DFT results

With HSE06 with spin-orbit coupling, we obtain for LiAuF6 (R-3, #148) a calculated band gap Eg of 4.29 eV.
With r2SCAN, we obtain for BaPdTe (P63/mmc) a calculated band gap Eg of 0.28 eV.
Calculations on Li4SiO4 (P-42_1c, #114) with HSE06 yield a calculated band gap Eg of 7.15 eV.
Calculations on A15 Nb3Si with r2SCAN yield a calculated band gap Eg of 0.00 eV. When Nb3Si (Pm-3n) is measured, the band gap is 0 eV (A15, a metal, no gap).
With DD-r²SCANH with spin-orbit coupling, we obtain for Cs2RbCl3 (Cmmm, #65) a calculated band gap Eg of 8.51 eV.
Calculations on Zn2MnO3 (Cmc2_1, #36) with HSE06 yield a calculated band gap Eg of 1.99 eV.
Calculations on PrN (P6_3mc, #186) with PBE (remark: 4f levels left out) yield a calculated band gap Eg of 1.74 eV. In the lab, PrN (Fm-3m) shows a smallest direct gap of 1.03 eV (optical absorption edge).
With r2SCAN, we obtain for Y3O4Cl (Cmcm, #63) a calculated band gap Eg of 4.85 eV.
With r2SCAN, we obtain for CaP2N4 (I-4, #82) a calculated band gap Eg of 5.21 eV.
With r2SCAN, we obtain for LaTcAsO (P4/nmm, #129) a calculated band gap Eg of 0.00 eV.
Calculations on Na3AgBi2O6 (C2) with DD-r²SCANH with spin-orbit coupling yield a calculated band gap Eg of 2.78 eV.
Calculations on SnBr2 (C2/m, #12) with HSE06 yield a calculated band gap Eg of 2.49 eV. Experimentally, SnBr2 (Pnma) has a band gap of 3.5 eV (single crystal, 300 K, optical absorption).
With r2SCAN, we obtain for LiSmO2 (C2/m, #12) (remark: 4f levels left out) a calculated band gap Eg of 2.80 eV.
With HSE06, we obtain for BaSb2O6 (P-31m, #162) a calculated band gap Eg of 4.79 eV.
Calculations on BeIBr (Cmc2_1, #36) with HSE06+D3 yield a calculated band gap Eg of 5.31 eV.
With HSEsol, we obtain for K3Ag3As2 (R-3m) a calculated band gap Eg of 1.67 eV.